1. Zr4C2PSe (P-6m2), on the lattice of Ti4C2PSe: LDA mean density of states in a window of roughly ±0.2 eV centred on EF 0.346 states/eV per atom
2. Ag2Co2PtAl5 (C2/m): r2SCAN mean density of states in a window of roughly ±0.2 eV centred on EF 0.420 states/eV per atom
3. cubic BC3Hf4 (Pm-3m, No. 221), +2.4% uniaxial strain along [111]: BLYP mean density of states in a window of roughly ±0.2 eV centred on EF 0.279 states/eV per atom, strain energy per atom 8.044 meV/atom, stress along the uniaxial loading direction (positive for tension) 8.093 GPa
4. orthorhombic GaMg3Sn4 (Pmmm, No. 47): PBEsol mean density of states in a window of roughly ±0.2 eV centred on EF 0.439 states/eV per atom
5. W2Mo2CrN5 (P3m1), +1.5% uniaxial strain along [0001]: LDA mean density of states in a window of roughly ±0.2 eV centred on EF 0.657 states/eV per atom
6. cubic CoSiTi (F-43m, No. 216): LDA mean density of states in a window of roughly ±0.2 eV centred on EF 1.898 states/eV per atom, Fermi velocity averaged over the Fermi surface 1.487 10⁵ m/s
7. GeSbTe3 (P21/m): rev-vdW-DF2 (remark: doubtful) mean density of states in a window of roughly ±0.2 eV centred on EF 0.596 states/eV per atom
8. Ni4In (Imma): LDA mean density of states in a window of roughly ±0.2 eV centred on EF 1.213 states/eV per atom, spin polarization ratio near the Fermi energy -26.43 %, largest local magnetic moment (spin contribution) 0.239 Bohr magnetons
9. orthorhombic Rh5Sn3 (Cmmm, No. 65), -3.6% biaxial strain in the (001) plane: SCAN mean density of states in a window of roughly ±0.2 eV centred on EF 0.574 states/eV per atom
10. gamma′-AlNi3 (Pm-3m, No. 221), +2% biaxial strain in the (001) plane, other dimensions held: r2SCAN mean density of states in a window of roughly ±0.2 eV centred on EF 0.603 states/eV per atom, Fermi velocity averaged over the Fermi surface 3.030 10⁵ m/s, spin polarization ratio near the Fermi energy -64.79 %, largest local magnetic moment (spin contribution) 0.350 Bohr magnetons, strain energy per atom 10.79 meV/atom, average in-plane stress (σxx + σyy)/2 (tensile > 0) 7.893 GPa; vs experiment: unstrained AlNi3 (cubic Cu3Au type (L1_2), Pm-3m): ordered moment = 0.075 μB (for Ni, magnetisation)
11. TiVMo2N4 (P3m1), on the lattice of ZrVMo2N4: PBEsol mean density of states in a window of roughly ±0.2 eV centred on EF 0.477 states/eV per atom
12. trigonal Al2CoCu3Hf2 (P3m1, No. 156), +1.6% uniaxial strain along [11-20]: optB88-vdW mean density of states in a window of roughly ±0.2 eV centred on EF 0.546 states/eV per atom
13. rhombohedral ordered Sc2Cd0.5Zn0.5Cu (R-3m, No. 166), +1.5% biaxial strain in the (0001) plane: BEEF-vdW mean density of states in a window of roughly ±0.2 eV centred on EF 0.968 states/eV per atom
14. rutile O2W: rev-vdW-DF2 (remark: doubtful) mean density of states in a window of roughly ±0.2 eV centred on EF 0.296 states/eV per atom, ΔE relative to R3m 22.49 meV/atom
15. rhombohedral Pd2PtSe3Te3 (R3, No. 146): TM mean density of states in a window of roughly ±0.2 eV centred on EF 0.424 states/eV per atom
16. SrCaPd2Ga4Si2 (C2): r²SCAN-L mean density of states in a window of roughly ±0.2 eV centred on EF 0.283 states/eV per atom
17. orthorhombic B4CoFe2Ni (Amm2, No. 38), +1% biaxial strain in the (010) plane: PBEsol mean density of states in a window of roughly ±0.2 eV centred on EF 0.397 states/eV per atom, spin polarization ratio near the Fermi energy -7.70 %, largest local magnetic moment (spin contribution) 0.657 Bohr magnetons, strain energy per atom 2.203 meV/atom, average in-plane stress (σxx + σyy)/2 (tensile > 0) 4.473 GPa
18. tetragonal AgBr3Rb (I4/m, No. 87), +3% uniaxial strain along [100]: PBEsol mean density of states in a window of roughly ±0.2 eV centred on EF 0.214 states/eV per atom, strain energy per atom 0.384 meV/atom, stress along the uniaxial loading direction (positive for tension) 0.343 GPa
19. hexagonal HfPo (P63/mmc, No. 194): r²SCAN+SOC (remark: doubtful: the average over energy may be far from the value at the Fermi level itself, and can even change the other way) mean density of states in a window of roughly ±0.2 eV centred on EF 0.306 states/eV per atom
20. NiCu2Al3 (P4/mmm): r2SCAN mean density of states in a window of roughly ±0.2 eV centred on EF 0.195 states/eV per atom
21. hexagonal Pb2Ta (P6222, No. 180): PBEsol mean density of states in a window of roughly ±0.2 eV centred on EF 0.496 states/eV per atom
22. Au3NiIn2 (P3m1): optB88-vdW mean density of states in a window of roughly ±0.2 eV centred on EF 0.401 states/eV per atom
23. hexagonal B2Nb, +3.6% biaxial strain in the (10-10) plane: HSE06 mean density of states in a window of roughly ±0.2 eV centred on EF 0.299 states/eV per atom, Fermi velocity averaged over the Fermi surface 9.613 10⁵ m/s, strain energy per atom 47.53 meV/atom, average in-plane stress (σxx + σyy)/2 (tensile > 0) 21.58 GPa
24. orthorhombic CSnTi2 (Ama2, No. 40): r2SCAN mean density of states in a window of roughly ±0.2 eV centred on EF 0.773 states/eV per atom